Task: estimate the r2SCAN meta-GGA result for Cs₂BiAuBr₆ (Fm3̄m, No. 225).
Answer: volume 36 Å³/atom

Task: estimate the r2SCAN+rVV10 result for Bi₂Sn₅Te₆Se₂ (P3̄m1, No. 164).
Answer: volume 31 Å³/atom

Q: What does r2SCAN meta-GGA give for CaCoGe₂ (P2₁/m, No. 11)?
A: The formation energy is -0.4 eV/atom.

Task: estimate the r2SCAN meta-GGA result for half-Heusler MgCuBi (F-43m).
Answer: magnetic moment 0.0 μB/atom

Q: What does HSE06 hybrid DFT give for PdPtI₄ (C2/c, No. 15)?
A: The computed band gap is 1.6 eV.

Task: estimate the r2SCAN+rVV10 result for KMnTe2 (I-4m2).
Answer: density 4.43 g/cm³, energy above competing phases 125 meV/atom, cohesive energy 3.07 eV/atom and states at Fermi level 0.37 per eV per atom

Task: estimate the HSE06 hybrid DFT result for CaPb₃Se₄ (Pm3̄m, No. 221).
Answer: computed band gap 0.7 eV

Task: estimate the r2SCANh result for Na₃GaTiO₅ (Pna2₁, No. 33).
Answer: computed least direct gap 4.87 eV, density 3.19 g/cm³ and energy above competing phases 32 meV/atom

Task: estimate the r2SCAN+rVV10 result for cubic perovskite LiSrF₃.
Answer: magnetic moment 0.0 μB/atom

Q: What does r2SCAN meta-GGA give for Sr₄Al₂Ti₂O₁₁ (I4/mmm, No. 139)?
A: The volume is 12 Å³/atom.

Task: estimate the r2SCAN+rVV10 result for BaV₃S₆I₂ (P321, No. 150).
Answer: volume 28 Å³/atom

Task: estimate the r2SCAN+rVV10 result for KMnO₂ (I4̄2d, No. 122).
Answer: largest atomic moment 2.94 μB, magnetisation 0.00 T and lead of parallel spins over the best other order -95 meV per magnetic atom

Q: What does DFT (PBE) give for Lu₂Y₂Hf₃O₁₂ (P1̄, No. 2)?
A: The density is 8.33 g/cm³, the energy above competing phases is -2 meV/atom and the cohesive energy is 7.40 eV/atom.

Task: estimate the r2SCAN meta-GGA result for KAgF₂ (R3̄m, No. 166).
Answer: volume 17 Å³/atom

Task: estimate the r2SCAN meta-GGA result for HfRhPb (F-43m).
Answer: magnetic moment 0.0 μB/atom

Task: estimate the DFT (PBE) result for Cr(OH)₃ (P31m, No. 157).
Answer: volume 8 Å³/atom

Q: What does r2SCAN meta-GGA give for Mn₃Zn (P4/mmm, No. 123)?
A: The volume is 15 Å³/atom.

Q: What does DFT (PBE) give for CrSeF (I4/m, No. 87)?
A: The density is 4.63 g/cm³ and the cohesive energy is 4.04 eV/atom.

Q: What does r2SCAN+U give for Pb6Mn6O19 (R-3m)?
A: The magnetic moment is 0.5 μB/atom.

Q: What does the learned potential PET-OMATPES, at its own relaxed structure and not DFT's give for MnNiBe (P4/nmm)?
A: The volume, as a learned potential alone relaxes it is 11.36 Å³ per atom, the formation energy, as a learned potential alone relaxes it is -0.183 eV per atom and the energy above rivals, as a learned potential alone relaxes it is 162 meV per atom.

Task: estimate the r2SCAN meta-GGA result for Pd₂CuZn (P4/mmm, No. 123) (NSP calculation).
Answer: bulk modulus 169 GPa

Q: What does r2SCAN meta-GGA give for Nb2NiC2 (I4/mmm)?
A: The formation energy is -0.5 eV/atom.

Task: estimate the HSEsol result for Rb₂AgBr₃ (Pnma, No. 62).
Answer: formation energy -1.4 eV/atom

Task: estimate the r2SCAN+U result for CsMnF4 (P3).
Answer: volume 21 Å³/atom
In experiments on CsMnF4 (P4/nmm), the volume is 16.66 Å³/atom (diffraction).